Formula; Symmetry; measured; Method; Shear elastic modulus [GPa]; Elastic modulus [GPa]; Poisson's coefficient ν; ρ [g/cm^3]; Bulk modulus B [GPa]; Ranganathan–Ostoja-Starzewski anisotropy index
YAuTe2; Amm2; -; r2SCAN+rVV10; 31.8; 81.7; 0.28; 8.33; 57.2; 1.1
ScPt4Zn3; I4/mmm; -; DFT (r2SCAN); 73.3; 194; 0.33; 14.3; 185; 0.58
Cu4AgSn; F-43m; -; DFT (r2SCAN); 34.4; 94.4; 0.37; 9.38; 124; 0.17
Ta2ZnAl3; P63/mmc; -; DFT (r2SCAN); 116; 282; 0.22; 9.26; 165; 0.01
EuO; Fm-3m; density 8122 kg/m³ (B1 (NaCl)), bulk modulus 110 GPa; DFT (r2SCAN); 65.6; 163; 0.24; 8.68; 105; 0.22
Zr2S3; P21/m; Zr2S3 (phase not stated): density 4.29 g/cm³; DFT (r2SCAN); 36.6; 92.2; 0.26; 4.35; 59.9; 1.4
MoCr5; Cmmm; -; DFT (r2SCAN); 117; 268; 0.15; 7.38; 127; 0.22
MgPd2Te; P4/mmm; -; DFT (r2SCAN); 29.1; 80.2; 0.38; 8.59; 108; 0.14